First-principles data

* α-AlCe$_3$: PBE E$_{form}$ -0.16 eV atom⁻¹; vs experiment: formation enthalpy -110 kJ/mol (give or take 0.02, at 300 K, by direct isoperibol calorimetry)
* orthorhombic HgS (space group Cmc2$_1$, no. 36): PBE calculated E$_{gap}$ 0.00 eV; vs experiment: HgS (α (trigonal)): band gap 2.0 eV
* BN, 2D slab, +2.25% biaxial strain in its plane: GFN1-xTB (tight binding) calculated E$_{gap}$ 4.03 eV
* cubic TaPb$_2$BiO$_6$ (space group Fm-3m, no. 225): PBE directionally averaged hole effective mass (harmonic mean) 0.337 m0